Simulation summary

Crystal & Space group & Case & Method & Computed minimum direct band gap [eV] & experiment \\
\hline
Ba₂O₆SnTi & Amm2, orthorhombic & - & GW (G0W0@PBE) & 4.236 & - \\
ordered AlP₀.₂₅As₀.₇₅ & Amm2, orthorhombic & - & HSEsol & 2.058 & - \\
CaO₄Zn₃ & Amm2, orthorhombic & - & HSE06@PBE & 2.893 & - \\
perite BiClO₂Pb & - & - & HSEsol & 2.890 & optical gap 2.45 eV (at an unstated temperature, by diffuse reflectance, on a powder) \\
BaCaO₆SnZr & F4̄3m, cubic & keeping the BaPbZrSnO₆ lattice & GGA-PBEsol & 3.822 & - \\
Sr2GaNbO6 & P4/mmm & +3.6% shear strain between [100] and [001] & GGA-PBE & 1.393 & unstrained Sr2GaNbO6 (I4/m): band gap 3.8 eV (powder, diffuse reflectance) \\
AlGa₂LuO₆ & R3, rhombohedral & +2% strain applied along the [0001] axis & HSE06@PBE & 5.211 & - \\
zirconium diselenide (ZrSe₂) & Pca2₁, orthorhombic & - & HSE06@PBE & 1.713 & ZrSe2 (P-3m1): smallest direct gap 1.61 eV \\